Simulation summary

r2SCAN+D3(BJ) run on beta-As2Te3 (space group R-3m), Y substituting for Te (3-fold site), 1 in 21 finished: lattice parameter along the a axis = 4.061 angstrom, mean distance between the dopant and its 3 nearest neighbours = 3.023 angstrom, relative variation of the volume per atom = 1.133 %
hybrid DFT (HSE06) run on perovskite SrHfS3 finished: lattice parameter along the a axis = 7.082 angstrom, unit cell dimension b = 9.746 angstrom, length of lattice vector c = 6.744 angstrom, crystal density = 5.170 g/cm^3, average distance from each atom to its closest neighbor = 2.617 angstrom, minimum nearest-neighbour distance = 2.522 angstrom; vs experiment: a = 8.504, b = 3.8, c = 13.893 Å (single crystal, 300 K, single-crystal XRD, on the paper's own axes)
hybrid DFT (HSE06) run on scheelite ScVO4 finished: lattice parameter along the a axis = 4.848 angstrom, length of lattice vector c = 10.65 angstrom, crystal density = 4.241 g/cm^3, average distance from each atom to its closest neighbor = 1.797 angstrom, average distance from Sc to its 8 nearest neighbors = 2.235 angstrom; vs experiment: ScVO4 (I41/amd): density = 3600 kg/m³
DFT (r2SCAN) run on In4AlP4As (space group No. 119) finished: lattice parameter along the a axis = 4.137 angstrom, length of lattice vector c = 29.34 angstrom